Simulation summary

Pb₂SSe (space group P4/mmm, tetragonal), -1.5% equibiaxial strain in (001)
functional: r2SCAN
elastic strain energy: 6.087 meV per atom
average in-plane stress (tensile positive): -2.370 GPa

MoWB4 (space group R-3m), R-3m order with 14% unlike pairs
functional: r2SCAN
N(E) within ~0.4 eV of EF: 0.275 states/eV per atom

CuKS₃U (space group Cmcm, orthorhombic), uniaxial strain ∥ [001]: +1.5%
functional: PBEsol
lattice parameter a: 3.876 Å
unit cell dimension b: 13.81 Å
lattice constant c: 10.26 Å
mass per unit volume: 5.286 g/cm3
average nearest-neighbor distance ⟨dNN⟩: 2.506 Å
shortest center-to-vertex distance in the Cu coordination polyhedron: 2.284 Å
expt.: CuKS3U (Cmcm): a = 3.971 Å (single crystal, 293 K, single-crystal X-ray diffraction, on the paper's own axes)

CsPo (space group P6₃/mmc, hexagonal)
functional: HSE06
remark: doubtful: it includes the strain energy of another functional's geometry
energy relative to the Pbam phase: 2.210 meV per atom

CdMnO₃ (space group I4/mcm, tetragonal)
functional: PBEsol
remark: not the ground state
total magnetic moment per atom: 0.60 μ_B/atom

AsPb (space group C2/m, monoclinic), [001] axis strained by -4.5%, remaining dimensions unchanged
functional: r2SCAN-L
calculated energy gap: 0.00 eV

Cd₄Mg₂SSe₅ (space group P1, triclinic), using the Mg₂Hg₄Se₅S cell parameters
functional: vdW-DF
harmonic mean of the directional hole effective masses: 0.341 mₑ

Cr₂InMo₃V₆ (space group Immm, orthorhombic), under an applied pressure of 6 GPa
functional: HSE06
calculated energy gap: 0.00 eV

C3Se8 (space group P-1)
functional: PET-OMat-S+D3(BJ) (machine-learned potential)
softest optical mode frequency at q = 0 (negative if unstable): 27.79 cm-1

B₄NbTa₂ (space group Immm, orthorhombic)
functional: PET-OMat-S (machine-learned potential)
bulk modulus: 280 GPa

Zn4S2SeTe (space group P3m1), +2% uniaxial strain along [0001], other dimensions held
functional: r2SCAN
average nearest-neighbor distance ⟨dNN⟩: 2.413 Å
shortest center-to-vertex distance in the S coordination polyhedron: 2.345 Å
distance from S to its farthest first-shell neighbor: 2.415 Å

MoSe₈Sn₂W (space group P3m1, trigonal), using the Sn₂WMoS₈ cell parameters
functional: r2SCAN+rVV10
reflectance at 589 nm: 42.12 %
RI at 589 nm: 4.176
k (589 nm): 1.438
RI at 193 nm: 1.823
k (193 nm): 2.749